Calculated properties

| Formula | Space group | Method | Atomic volume [Å³ per atom] | experiment |
|---|---|---|---|---|
| RuGe | Pm-3m | AM05 | 13.5 | - |
| cubic Al4As3P | P-43m | MACE-MPA-0+D3(BJ) (machine-learned potential) | 22.1 | - |
| monoclinic Ti3ZrS8 | P2/m | PBE+D3(BJ) | 18.9 | - |
| orthorhombic AgCuNiSn | Pmn21 | DFT-PBE | 15.5 | - |
| tetragonal AgCuIn4 | I422 | DFT-PBEsol | 20.3 | - |
| epsilon-Cu3Sb | Pmmn | DFT-PBE | 15.2 | - |
| cubic Cu7Ni5Al4 | P-43m | DFT-PBE | 12.0 | - |
| anatase-type ZrO2 | I41/amd | rigid-ion Morse (force field) | 14.2 | ZrO2 (P21/c): volume 11.88 Å³/atom (diffraction) |